DFT results

At the DFT (PBE) level, manganese bismuth (space group P6₃/mmc, #194) (-1.5% biaxial strain in the (11-20) plane) shows a N(E) within ~0.2 eV of E_F of 0.473 states/eV per atom, an avg. Fermi velocity v_F of 5.216 10⁵ m/s, a spin polarization P close to the Fermi level of -4.09 %, a maximum site-projected spin moment of 3.649 μB, a strain energy of 2.118 meV per atom and an average in-plane stress (tensile positive) of -1.092 GPa. In the lab, MnBi (P63/mmc) shows an ordered moment of 3.9 μB (for Mn, at 5 K, by neutron diffraction, on a single crystal).
According to DFT (PBEsol), GaSbSeTe₂ (space group Imm2, #44) (remark: doubtful) has a N(E) within ~0.2 eV of E_F of 0.347 states/eV per atom.
According to DFT (PBEsol), MoHfN (space group P3m1, #156) has a N(E) within ~0.2 eV of E_F of 0.302 states/eV per atom, an avg. Fermi velocity v_F of 5.847 10⁵ m/s, a shear modulus (VRH average) of 128.2 GPa, a polycrystalline Young's modulus (Hill) of 326.8 GPa, a single-crystal elastic constant C11 of 445.7 GPa and a single-crystal elastic constant C12 of 115.4 GPa.
At the DFT (PBEsol) level, FeMnPtNi (space group P2/m) (remark: not the ground state) shows a N(E) within ~0.2 eV of E_F of 1.346 states/eV per atom, an avg. Fermi velocity v_F of 2.534 10⁵ m/s and a maximum site-projected spin moment of 2.402 μB.
At the optB88-vdW level, ordered PtS₀.₅Se₀.₅Te (space group Pm, #6) (-1% biaxial strain in the (001) plane) shows a N(E) within ~0.2 eV of E_F of 0.292 states/eV per atom, a strain energy of 1.426 meV per atom and an average in-plane stress (tensile positive) of -0.998 GPa.
At the DFT (PBE) level, FeCoSi (space group P-3m1) (remark: doubtful) shows a N(E) within ~0.2 eV of E_F of 0.526 states/eV per atom and a spin polarization P close to the Fermi level of -0.34 %.
At the DFT (PBEsol) level, Th₃Ge₂ (space group P4/mbm, #127) (-1.5% biaxial strain in the (001) plane) shows a N(E) within ~0.2 eV of E_F of 0.863 states/eV per atom, a strain energy of 5.465 meV per atom and an average in-plane stress (tensile positive) of -2.200 GPa.
According to rev-vdW-DF2, CdPbS₂ (space group Cm, #8) has a N(E) within ~0.2 eV of E_F of 0.071 states/eV per atom.
According to DFT (PBEsol), AlCo₂La₂As (space group P4mm, #99) has a N(E) within ~0.2 eV of E_F of 0.671 states/eV per atom, a spin polarization P close to the Fermi level of 22.23 % and a maximum site-projected spin moment of 0.585 μB.
According to DFT (PBE), Ni2CuSn (space group Amm2) (at 6 GPa) has a N(E) within ~0.2 eV of E_F of 0.603 states/eV per atom.
At the LDA (VWN) level, NbTiCN (space group P4/mmm, #123) (on the lattice of HfNbCN) shows a N(E) within ~0.2 eV of E_F of 0.439 states/eV per atom and an avg. Fermi velocity v_F of 6.465 10⁵ m/s.
At the DFT (PBE) level, InTiO3 (space group Pm-3m) shows a N(E) within ~0.2 eV of E_F of 0.275 states/eV per atom, a shear modulus (VRH average) of 68.18 GPa, a polycrystalline Young's modulus (Hill) of 180.7 GPa, a single-crystal elastic constant C11 of 274.4 GPa, a single-crystal elastic constant C12 of 121.6 GPa and a single-crystal elastic constant C44 of 63.19 GPa.
At the PBE+D3(BJ) level, WReS2Te2 (space group P-6m2) shows a N(E) within ~0.2 eV of E_F of 0.375 states/eV per atom.
According to r2SCAN meta-GGA, VTaS₂Se₂ (space group P3m1, #156) (at 1.5 GPa) has a N(E) within ~0.2 eV of E_F of 0.431 states/eV per atom, a spin polarization P close to the Fermi level of 10.85 % and a maximum site-projected spin moment of 1.026 μB.
At the optB86b-vdW level, Pt₆FeMn (space group P4/mmm, #123) shows a N(E) within ~0.2 eV of E_F of 0.872 states/eV per atom, a spin polarization P close to the Fermi level of -2.12 % and a maximum site-projected spin moment of 3.716 μB.
According to DFT-LDA, MoTaN₂ (space group P6̄m2, #187) has a N(E) within ~0.2 eV of E_F of 0.432 states/eV per atom and an avg. Fermi velocity v_F of 5.008 10⁵ m/s.